Computed values

Ag2Te2O7 (Imma), axes a < c < b; r²SCAN; lattice constant a: 7.301 Å; lattice constant b: 10.229 Å; lattice constant c: 7.576 Å [observed: a = 7.266, b = 10.143, c = 7.602 Å (on the paper's own axes)]
nickel monoaluminide (Pm-3m, #221), constant negative pressure, P = −2 GPa; RPBE; lattice constant a: 2.929 Å [observed: NiAl (Pm-3m) at ambient pressure: a = 2.88 Å]
LuNiBC (P4/nmm, #129); r²SCAN; lattice constant a: 3.477 Å; lattice constant c: 7.510 Å
AlN in the flat-layer P6_3/mmc-type hexagonal structure (planarity imposed), 8.33% of cation sites occupied by Gd, pinned to the wurtzite polymorph's (0001) surface mesh, biaxial in-plane strain of -2%, cation disorder from a single Al₄₄Gd₄N₄₈ SQS; r2SCAN+rVV10 (remark: not checked against measurements); lattice constant a: 3.105 Å; lattice constant c: 4.740 Å
CaZrO₃ perovskite, (001) layer biaxially strained by +2%, P21/m space group, pseudocubic a axis no longer than b; GGA-PBEsol (remark: not checked against measurements); lattice constant a: 4.071 Å; lattice constant b: 4.071 Å; lattice constant c: 3.945 Å; volume per formula unit: 65.33 Å³; mean bond angle at the anions that join octahedra: 145.6 degrees; largest deviation of a cell angle from 90°: 2.0 degrees
wz-AlN:B,Y with 16.7% B and 16.7% Y as percentages of all cation sites, zero external stress, random alloy modelled by one Al₃₂B₈Y₈N₄₈ SQS; HSE (remark: not checked against measurements); lattice constant a: 3.222 Å; lattice constant c: 4.857 Å
wz-Al₀.₇₅Sc₀.₂₅N with a cation-site Ga concentration of 8.33%, (0001) film, εxx = εyy = +2%, single SQS cell (Al₃₂Sc₁₂Ga₄N₄₈); LDA (remark: not checked against measurements); lattice constant a: 3.268 Å; lattice constant c: 4.851 Å
SrTiO₃ perovskite with 1 Sr on Ti sites and 1 oxygen vacancy per 8 f.u., lowest-energy configuration found, zero stress, space group P1, pseudocubic axes with a ≤ b ≤ c; LDA (remark: not checked against measurements); lattice constant a: 3.863 Å; lattice constant b: 3.913 Å; lattice constant c: 3.933 Å; volume per formula unit: 59.46 Å³; mean bond angle at the anions that join octahedra: 163.0 degrees; largest deviation of a cell angle from 90°: 0.4 degrees
Ca/Zr co-doped rocksalt GaN with 8.33% Ca and 8.33% Zr on the cation sites, zero external stress, random alloy modelled by one Ga₄₀Ca₄Zr₄N₄₈ SQS; GGA-PBEsol (remark: not checked against measurements); lattice constant a: 4.386 Å
Sc-doped polar orthorhombic HfO₂ (Pca2₁) with Sc on 12.5% of cation sites and charge-compensating vacancies on 3.12% of O sites, (111) film, εxx = εyy = 0%, single SQS cell (Hf₂₈Sc₄O₆₂); r2SCAN+rVV10 (remark: not checked against measurements); lattice constant a: 5.198 Å; lattice constant b: 5.035 Å; lattice constant c: 5.066 Å
NaCl-type AlN with Sc substituting 4.17% of the cations, zero external stress, random alloy modelled by one Al₄₆Sc₂N₄₈ SQS; r²SCAN; lattice constant a: 4.063 Å
La,Y-codoped polar orthorhombic (Pca2_1) ZrO₂ with La on 6.25% and Y on 6.25% of the cation sites and compensating vacancies on 3.12% of the O sites, zero external stress, random alloy modelled by one Zr₂₈La₂Y₂O₆₂ SQS; GGA-PBEsol (remark: not checked against measurements; the polar phase is strongly distorted); lattice constant a: 5.248 Å; lattice constant b: 5.117 Å; lattice constant c: 5.150 Å
Zn/Ta co-doped rocksalt AlN with 4.17% Zn and 2.08% Ta on the cation sites, zero external stress, random alloy modelled by one Al₄₅Zn₂TaN₄₈ SQS; r2SCAN+rVV10 (remark: not checked against measurements); lattice constant a: 4.060 Å
K-doped polar orthorhombic ZrO₂ (Pca2₁) with K on 6.25% of cation sites and charge-compensating vacancies on 4.69% of O sites, zero external stress, random alloy modelled by one Zr₃₀K₂O₆₁ SQS; HSE (remark: not checked against measurements; a more distorted form of the stress-free polar phase is lower); lattice constant a: 5.285 Å; lattice constant b: 5.050 Å; lattice constant c: 5.142 Å
rock-salt MgO, (111) film clamped to the lattice of TiN, space group Fm-3m, pseudocubic axes a ≤ b ≤ c; GGA-PBEsol (remark: not checked against measurements; functionals give different space groups); lattice constant a: 4.207 Å; lattice constant b: 4.207 Å; lattice constant c: 4.207 Å; volume per formula unit: 18.61 Å³; largest deviation of a cell angle from 90°: 0.1 degrees
NaCl-type Al₀.₆₇Sc₀.₃₃N with Ga substituting 50% of the cations, zero external stress, random alloy modelled by one Ga₂₄Sc₁₆Al₈N₄₈ SQS; GGA-PBEsol; lattice constant a: 4.290 Å
TiO₂ in the rutile structure, (110) film strained 50% of the way to the lattice of WO2, space group Imma, the ideal rutile cell's axes a ≤ b; GGA-PBEsol (remark: not checked against measurements); lattice constant a: 4.681 Å; lattice constant b: 4.681 Å; lattice constant c: 2.854 Å; volume per formula unit: 31.26 Å³; largest deviation of a cell angle from 90°: 1.5 degrees
wurtzite GaN with Y on 4.17% of the cation sites, stress-free, one quasi-random Ga46Y2N48 cell; GGA-PBEsol (remark: not checked against measurements); lattice constant a: 3.207 Å; lattice constant c: 5.208 Å
rocksalt ZnO, stress-free, space group Fm-3m, pseudocubic axes a ≤ b ≤ c; LDA (remark: this method missed its lab check); lattice constant a: 4.217 Å; lattice constant b: 4.217 Å; lattice constant c: 4.217 Å; volume per formula unit: 18.74 Å³
wurtzite Al₀.₇₄₁Mg₀.₁₃₀Ti₀.₁₃₀N, 180° domain wall, (10-10) wall plane, zigzag IDB*, single disorder realization, 216 sites; r2SCAN+rVV10; lattice constant a (of a single domain): 3.170 Å; lattice constant c (of a single domain): 4.983 Å
Mg/Zr co-doped rocksalt AlN with 8.33% Mg and 8.33% Zr on the cation sites, zero external stress, random alloy modelled by one Al₄₀Mg₄Zr₄N₄₈ SQS; GGA-PBEsol (remark: not checked against measurements); lattice constant a: 4.132 Å
wz-AlN:Mg,Ti with 12.5% Mg and 12.5% Ti as percentages of all cation sites, zero external stress, random alloy modelled by one Al₃₆Mg₆Ti₆N₄₈ SQS; r²SCAN (remark: not checked against measurements); lattice constant a: 3.173 Å; lattice constant c: 4.994 Å
polar orthorhombic (Pca21) ZrO₂, (111) epitaxial film, in-plane biaxial strain -2%; GGA-PBEsol (remark: not checked against measurements); lattice constant a: 5.210 Å; lattice constant b: 5.016 Å; lattice constant c: 5.039 Å
Ga/Ta-substituted SrTiO₃ in the perovskite structure (1 Ti-site Ga and 1 Ti-site Ta per 4 f.u.), lowest-energy configuration found, zero stress, space group P4, pseudocubic axes with a ≤ b ≤ c; GGA-PBEsol (remark: not checked against measurements); lattice constant a: 3.892 Å; lattice constant b: 3.892 Å; lattice constant c: 3.955 Å; volume per formula unit: 59.90 Å³; mean bond angle at the anions that join octahedra: 171.3 degrees